First-principles data

Q: What does SevenNet-0 (machine-learned potential) give for ZrTaC [P21/m, no. 11]?
A: The volume is 15.3 Å³ per atom.

Q: What does optB88-vdW give for LaPdGe2Si [I4mm, no. 107]?
A: The volume is 20.5 Å³ per atom.

Task: estimate the HSE12 result for Ag2AuTlTiSe4 [P-42m, no. 111].
Answer: volume 29.0 Å³ per atom

Task: estimate the r2SCAN+SOC result for ScIrRhAl [I-4m2, no. 119].
Answer: volume 14.8 Å³ per atom

Task: estimate the PET-OMAD-S (machine-learned potential) result for Al5P2As2Bi [R3m].
Answer: volume 23.3 Å³ per atom

Q: What does DFT (PBEsol) give for Ti3Ta3Si4 [Amm2, no. 38]?
A: The volume is 15.1 Å³ per atom.

Task: estimate the rVV10 result for SnVTe4 [P-6m2, no. 187].
Answer: volume 29.8 Å³ per atom

Q: What does DFT (r2SCAN) give for lithium platinate [C2/m, no. 12] (+0.75% uniaxial strain along [100])?
A: The volume is 9.3 Å³ per atom.

Q: What does hybrid DFT (HSE06) give for BaLa2Zn2 [Cmmm, no. 65]?
A: The volume is 34.5 Å³ per atom.

In the lab, MnGa2Se4 (I-4) shows a volume of 24.76 Å³/atom (diffraction).
Task: estimate the DFT (r2SCAN) result for manganese gallium selenide [I-4, no. 82].
Answer: volume 25.2 Å³ per atom

Q: What does SevenNet-0+D3(BJ) (machine-learned potential) give for AlGa3PAs2Sb [P1, no. 1]?
A: The volume is 23.3 Å³ per atom.

As measured, unstrained CuO (C2/c) has a volume of 10.11 Å³/atom (diffraction).
Task: estimate the hybrid DFT (HSE06) result for cupric oxide [P42/mmc, no. 131] (+1.5% biaxial strain in the (100) plane).
Answer: volume 11.0 Å³ per atom